Q: What does r2SCAN+D4 give for carbon dioxide (CO₂) (P4₂/mnm)?
A: The cell volume per atom is 13.5 Å³ per atom.
In experiments on CO2 (Pa-3), the volume is 14.82 Å³/atom (150 K, diffraction).